DFT (r2SCAN) run on orthorhombic Ir1 Nb1 [Pmma] finished: density of states within about 0.4 eV of the Fermi energy = 0.817 states/eV per atom
HSE06+D3(BJ) run on TaOBr2I [C2/m] finished: computed minimum direct band gap = 2.415 eV
hybrid DFT (HSE06) run on rhombohedral Ir1 Sn1 [R3̄m] (remark: doubtful: it includes the strain energy of another functional's geometry) finished: relative energy E_rel (reference: Cmcm structure) = 323.5 meV atom⁻¹
DFT (PBEsol) run on trigonal Al2 Fe1 O1 Zr4 [P3̄m1], at the lattice parameters of Ti₄FeAl₂O finished: density of states within about 0.2 eV of the Fermi energy = 0.691 states/eV per atom
PET-OMat-S (machine-learned potential) run on orthorhombic Fe13 Ga3 [Amm2], P = 10 GPa finished: volume = 10.6 Å3/atom
BEEF-vdW run on trigonal Co3 Fe2 Ge1 [P3̄m1] finished: density of states within about 0.2 eV of the Fermi energy = 0.809 states/eV per atom, spin polarization near E_F = -56.52 %, largest atomic spin magnetic moment = 2.862 μ_B, magnetocrystalline anisotropy energy (positive for an easy axis) = -0.039 meV atom⁻¹, magnetocrystalline anisotropy energy density (positive for an easy axis) = -0.532 MJ/m³, orbital moment of the most magnetic element = 0.064 μ_B
SevenNet-l3i5 (machine-learned potential) run on monoclinic Hg1 Mn1 S1 Se1 [Cm] finished: volume = 26.2 Å3/atom
DFT (r2SCAN) run on monoclinic In3 Mo2 O12 W1 [C2/m] finished: mass density = 6.947 g/cm3, average nearest-neighbour interatomic distance = 1.981 Å, unit-cell edge length a = 9.254 Å, unit-cell edge length b = 6.794 Å, lattice parameter c = 7.397 Å, β (conventional cell) = 110.3 deg
DFT (PBEsol) run on Ti3Pt4 [I4/mmm] finished: density of states within about 0.2 eV of the Fermi energy = 0.783 states/eV per atom
MS1 run on cubic Al1 Cr6 P1 [Pm3̄] finished: density of states within about 0.2 eV of the Fermi energy = 0.630 states/eV per atom
PET-MAD-S 1.6 (machine-learned potential) run on trigonal F6 Ni1 Tl2 [P3̄m1], at the lattice parameters of PdTl₂F₆ finished: C11 = 31.08 GPa, C12 = 20.28 GPa, C13 = 2.94 GPa, C33 = 28.30 GPa, C44 = 3.58 GPa
DFT (LDA) run on half-Heusler TiPtGe, shear strain of +2.4% between the [001] and [110] directions finished: hole effective mass (harmonic mean over directions) = 0.645 m0
DFT (PBEsol) run on tetragonal Co4 Fe1 In5 [P4/mmm] finished: unit-cell edge length a = 3.057 Å, lattice parameter c = 15.79 Å, mass density = 9.744 g/cm3, average nearest-neighbour interatomic distance = 2.668 Å
hybrid DFT (HSE06) run on rock-salt YSb [Fm-3m] finished: volume = 29.7 Å3/atom [measured: volume 29.28 Å³/atom (diffraction)]
SCAN run on Y2ScAlN4 [C2/m], +2% uniaxial strain along [010], other dimensions held finished: computed minimum direct band gap = 1.704 eV
rVV10 run on triclinic C₁₀H₁₄O₄Pt [P1̄] (remark: doubtful) finished: hole effective mass (harmonic mean over directions) = 2.320 m0
mBEEF run on rhombohedral Al4 C1 I6 O1 [R3m] finished: m_e* = 0.78 m0
LDA+SOC run on SnPt2SSe5 [P3m1] finished: density of states within about 0.2 eV of the Fermi energy = 0.150 states/eV per atom
PBEsol+U run on cubic Gd1 Sn1 [Pm3̄m], at the lattice parameters of LaSn finished: average Fermi velocity = 4.228 10⁵ m/s, spin polarization near E_F = 49.16 %, largest atomic spin magnetic moment = 7.042 μ_B
rev-vdW-DF2 run on trigonal O8 Ti1 W2 [P3̄m1] finished: hole effective mass (harmonic mean over directions) = 3.830 m0
DFT (PBEsol) run on tetragonal Al2 Cu4 Nb1 Ti1 [P4/mmm] finished: density of states within about 0.4 eV of the Fermi energy = 0.603 states/eV per atom, spin polarization near E_F = 0.95 %, largest atomic spin magnetic moment = 0.418 μ_B
MACE-MPA-0 (machine-learned potential) run on cubic Ga1 S4 V2 [Fd3̄m] (remark: not the ground state) finished: modulus of rigidity (Hill average) = 34.31 GPa, VRH-averaged elastic modulus E = 90.31 GPa, C11 = 127.4 GPa, C12 = 59.14 GPa, C44 = 34.41 GPa, VRH Poisson's ratio = 0.316
hybrid DFT (HSE06) run on trigonal Mg4 O8 Pb1 Si1 [P3m1] finished: mass density = 4.742 g/cm3, average nearest-neighbour interatomic distance = 1.882 Å, unit-cell edge length a = 6.058 Å, lattice parameter c = 5.074 Å, ⟨d_NN⟩ (Pb site, 4-fold coordination) = 2.034 Å
HSE06+D3 run on C16H24F4CuN2 [C2] finished: ⟨d_NN⟩ (F site, 3-fold coordination) = 1.830 Å
hybrid DFT (HSE06) run on stibivanite (Sb₂VO₅) [C2/c], NM calculation finished: computed energy gap = 0.00 eV
DFT (PBEsol) run on InAlPSb [P-4m2] finished: m_e* = 0.09 m0
WC run on cubic manganese aluminum (MnAl) [Pm3̄m], -1.5% axial strain in the [111] direction finished: volume = 12.3 Å3/atom
PBE+U run on monoclinic Ba4 Fe1 O12 Re2 [C2/m] finished: formation energy per atom = -2.69 eV/atom
PET-MAD-S 1.6 (machine-learned potential) run on rhombohedral Cd4 S1 Se2 Te1 [R3m] finished: volume = 23.4 Å3/atom
DFT (PBEsol) run on orthorhombic Ag1 Au1 Pt2 W2 [Imma] finished: formation energy per atom = -0.14 eV/atom
r2SCANh run on cubic Ge2 In2 S7 [Fd3̄m], P = 8 GPa (remark: doubtful: the run may have ended in a false, metastable or unconverged electronic or spin state) finished: computed minimum direct band gap = 0.220 eV
r2SCAN0 run on rhombohedral rubidium tribromide (RbBr₃) [R3̄m], at the lattice parameters of KBr₃ finished: computed energy gap = 4.19 eV